Simulation summary

Compound & Symmetry & System & Method & Remark & Result & measured \\
\hline
Zr2Ir2Al3Ga & Cm & +3% biaxial strain in the (010) plane & mBEEF & - & N(E) within ~0.2 eV of EF 0.419 states/eV per atom & - \\
MnPtNi2 & P4/mmm & - & GGA-PBEsol & - & N(E) within ~0.2 eV of EF 1.056 states/eV per atom; average Fermi velocity 2.581 10⁵ m/s; spin polarization around the Fermi energy 16.35 %; polycrystalline shear modulus in the Voigt-Reuss-Hill approximation 103.1 GPa; aggregate Young's modulus Y (VRH) 266.7 GPa; elastic tensor component C11 303.6 GPa & - \\
trigonal Lu₆O₆SeS₂ & No. 162 & - & GGA-PBEsol & - & volume 15.4 A^3/atom & - \\
cubic Ga₆Ba₄O₁₂S & No. 217 & constrained to the Sr₄Ga₆O₁₂S lattice & DD-r2SCANH & - & calculated energy gap 4.96 eV & - \\
rhombohedral nickel aluminum silicide (Ni₃Al₃Si) & No. 166 & - & HSE06 & - & heat of formation -0.56 eV/atom & - \\
tetragonal ordered K₀.₅Rb₀.₅CuC₂ & No. 123 & - & GGA-PBEsol & - & median energy of optical transitions 4.104 eV & - \\
rhombohedral ordered GaP₀.₈As₀.₂ & No. 166 & constrained to the In₅P₄As lattice & r²SCAN & doubtful & N(E) within ~0.2 eV of EF 0.421 states/eV per atom & - \\
HgZn2S2Se & P3m1 & - & GGA-PBEsol & - & heat of formation -0.53 eV/atom & - \\
trigonal manganese oxide (Mn₆O) & No. 162 & uniaxial strain ε = -2.25% along [11-20] & r²SCAN & - & unit-cell edge length a 4.533 angstrom; c 3.942 angstrom; calculated density 8.309 g/cm³; average nearest-neighbor distance 1.935 angstrom; minimum first-shell distance around O 1.923 angstrom; maximum first-shell bond length around oxygen 1.945 angstrom & - \\
cubic lithium hafnium rhodium germanide (LiHfRhGe) & No. 216 & - & PBEsol+DMFT & - & largest persistent d-electron local moment in the paramagnet 0.026 Bohr magnetons; maximum equal-time d-shell moment 1.198 Bohr magnetons & - \\
C20H20AsF6O4S12 & P-1 & at 4 GPa & rVV10 & - & volume 10.2 A^3/atom & C20H20AsF6O4S12 (P-1) at ambient pressure: volume 12.47 Å³/atom (293 K, diffraction) \\
titanium sulfide (TiS₂) & - & two-dimensional crystal, +1% equibiaxial in-plane strain & GFN1-xTB (tight binding) & - & lowest Γ-point phonon frequency excluding acoustic modes (imaginary reported as negative) 188.2 cm-1 & - \\
TaCo6Si5 & Cmmm & at 6 GPa & GGA-PBEsol & - & N(E) within ~0.4 eV of EF 0.700 states/eV per atom & - \\
trigonal AlGa₄BAs₆ & No. 156 & (11-20) in-plane biaxial strain of +2%, no out-of-plane cell relaxation & r2SCAN0 & - & calculated energy gap 1.38 eV & - \\
tetragonal Bi₂AuCuAg₄Te₈ & No. 119 & - & HSE06 & - & calculated energy gap 0.00 eV & - \\
Sr3TiFe2O9 & P4/mmm & +1.6% uniaxial strain along [110], other dimensions held & r²SCAN & - & calculated energy gap 0.00 eV & - \\
AlB4N5 & I-4m2 & - & LAK & - & orientationally averaged effective hole mass (harmonic average) 0.925 m0 & - \\
SnSi7 & P-4m2 & - & PET-OMAD-S (machine-learned potential) & - & polycrystalline shear modulus in the Voigt-Reuss-Hill approximation 39.70 GPa; aggregate Young's modulus Y (VRH) 102.0 GPa; elastic tensor component C11 140.6 GPa; elastic tensor component C12 38.22 GPa; elastic tensor component C13 59.08 GPa; elastic tensor component C33 116.7 GPa & - \\
Y2SnTe4 & P-1 & P-1 order & r²SCAN & - & calculated energy gap 0.92 eV & - \\
monoclinic barium indium antimonide (BaIn₄Sb₂) & No. 12 & - & LDA & - & N(E) within ~0.2 eV of EF 0.300 states/eV per atom & - \\
monoclinic lutetium scandium germanide (Lu₃ScGe₄) & No. 8 & - & r2SCAN+rVV10 & - & volume 20.3 A^3/atom & - \\
orthorhombic intermetallic CoPd₅ & No. 65 & - & TM & - & total magnetic moment per atom 0.62 μ_B/atom & - \\
tetragonal lithium tantalum fluoride (LiTaF₆) & No. 132 & - & GGA-PBEsol & - & lowest Γ-point phonon frequency excluding acoustic modes (imaginary reported as negative) -143.5 cm-1; average high-frequency dielectric constant 2.349; n_avg (long-wavelength limit, mean over directions) 1.532; optical birefringence (extraordinary minus ordinary) 0.000 & - \\
orthorhombic intermetallic CaCoIn & No. 62 & at 1 GPa & r²SCAN & - & volume 20.3 A^3/atom & - \\
tetragonal potassium strontium antimonide (KSrSb) & No. 129 & - & GGA-PBEsol & - & K0 16 GPa & - \\
cubic intermetallic V₆NiGa & No. 200 & - & GGA-PBEsol & - & N(E) within ~0.2 eV of EF 1.639 states/eV per atom; spin polarization around the Fermi energy 7.02 %; maximum spin magnetic moment on a single atom 0.139 Bohr magnetons & - \\
monoclinic C₄Br₂F₆Te & No. 15 & at 4.5 GPa & CAM-B3LYP+SOC & - & calculated direct band gap 6.043 eV & - \\
Ba2CdAs2 & Ibam & +4.5% shear strain between [001] and [010] & GLLB-SC & - & calculated direct band gap 1.923 eV & - \\
cubic lithium zirconium iridium silicide (LiZrIrSi) & No. 216 & - & MACE-MPA-0+D3(BJ) (machine-learned potential) & - & heat of formation -0.85 eV/atom & - \\
orthorhombic intermetallic MnFe₂Pb₃ & No. 65 & - & PET-OMat-S (machine-learned potential) & - & volume 21.7 A^3/atom & - \\
Xe & Im-3m & at 1.5 GPa & PET-OMAD-S+D3(BJ) (machine-learned potential) & - & volume 44.7 A^3/atom & - \\
tetragonal strontium tin sulfide (Sr₄SnS₅) & No. 87 & - & HSE06 & - & calculated density 3.864 g/cm³; average nearest-neighbor distance 2.987 angstrom; unit-cell edge length a 9.499 angstrom; c 5.996 angstrom; ⟨d⟩ from the Sn site to its 6 NNs 2.986 angstrom & - \\